Formula & Symmetry & System & Method & Volume [Å³/atom] & experiment \\
\hline
CdTiPAs & R3m & +1% biaxial strain in the (0001) plane & PBEsol & 24.2 & - \\
ordered Hf$_{0.5}$Zr$_{0.5}$O$_2$ & P$\bar{4}$m2 & - & PBEsol & 10.9 & - \\
neodymium dioxide (NdO$_2$) & Fm$\bar{3}$m & at a pressure of 4 GPa & PBEsol & 12.4 & - \\
Al$_8$Ni$_2$PtRu & C2 & - & PET-OMat-S (machine-learned potential) & 15.6 & - \\
AgCu5Sn2 & Pmm2 & -0.8% biaxial strain in the (001) plane & PBEsol & 14.6 & - \\
Si2GeN4 & P21/m & -2% uniaxial strain along [100] & PET-OMat-S (machine-learned potential) & 11.2 & - \\
wurtzite InN & P63mc & +2.4% uniaxial strain along [0001] & PBEsol & 15.6 & unstrained InN (P63mc): volume 15.39 Å³/atom (diffraction) \\
ordered ZrSe$_{1.5}$S$_{0.5}$ & Cm & +0.5% biaxial strain parallel to (100) & PBE+D3(BJ) & 23.8 & - \\
CaSr$_2$Cl$_6$ & I4/mmm & - & PET-MAD-S 1.6 (machine-learned potential) & 29.1 & - \\
Hf2ZrNbO8 & P-4m2 & +1.5% uniaxial strain along [110] & MACE-MPA-0 (machine-learned potential) & 11.4 & - \\
W2Mo3 & C2/m & +0.75% uniaxial strain along [100] & r²SCAN & 15.9 & - \\
NiCoPd$_2$ & Fm$\bar{3}$m & at a pressure of 6 GPa & PBEsol & 12.5 & - \\
Fe2Ni & P-3m1 & +1.5% biaxial strain in the (10-10) plane & PET-OMat-S (machine-learned potential) & 11.6 & - \\
Ni$_4$MgS$_6$ & R$\bar{3}$ & - & r²SCAN & 14.6 & - \\
cubic perovskite caesium cadmium fluoride & Pm$\bar{3}$m & +1.2% [001] uniaxial strain & PBE & 19.0 & - \\
Ga$_5$InAs$_5$Sb & P3m1 & -1.2% biaxial strain parallel to (0001) & r²SCAN & 24.3 & - \\
PbMgSSe & R3m & - & PBEsol & 23.4 & - \\
Ru$_2$TaTi & P4/mmm & - & AM05 & 14.7 & - \\
PbZrBa$_2$O$_6$ & Fm$\bar{3}$m & +1.5% biaxial strain parallel to (111) & PBEsol & 15.4 & - \\
Sr2TiCoO6 & P4/mmm & +3% uniaxial strain along [001] & CHGNet 0.3.0 (machine-learned potential) & 12.0 & - \\
ordered Ge$_{0.3}$Si$_{0.7}$ & Imm2 & at a pressure of 2 GPa & Tersoff (force field) & 20.3 & - \\
Al$_2$In$_2$N$_3$P & Pmm2 & - & LDA & 14.5 & - \\
ZrHfGe$_2$O$_8$ & I$\bar{4}$ & +2% biaxial strain parallel to (001) & PBE & 10.9 & - \\
Li2Ca2SbAs & Pmm2 & -1.2% uniaxial strain along [100] & PBE & 23.7 & - \\
ZrHf$_2$SiO$_8$ & C222 & - & r²SCAN & 12.5 & - \\
HfNbTi2O8 & Cmm2 & +2% uniaxial strain along [100] & PBEsol & 11.4 & - \\
SnCdO$_2$ & P4/nmm & at a pressure of 1.5 GPa & PET-OMat-S (machine-learned potential) & 20.1 & - \\
ordered SnS$_{1.75}$Se$_{0.25}$ & R3m & -1.6% biaxial strain parallel to (10$\bar{1}$0) & PET-MAD-S 1.6 (machine-learned potential) & 23.5 & - \\
TaN & P-62m & - & PBE & 11.5 & volume 11.34 Å³/atom (diffraction) \\
Ga$_3$In$_2$P$_4$As & Imm2 & -1.6% biaxial strain parallel to (010) & PBE & 23.1 & - \\
hafnium germanate (HfGeO$_4$) & Cmmm & - & MACE-MPA-0 (machine-learned potential) & 11.2 & HfGeO4 (I41/a): volume 10.34 Å³/atom (diffraction) \\
GaAl2BN4 & Pmm2 & - & PET-MAD-S 1.6 (machine-learned potential) & 9.4 & - \\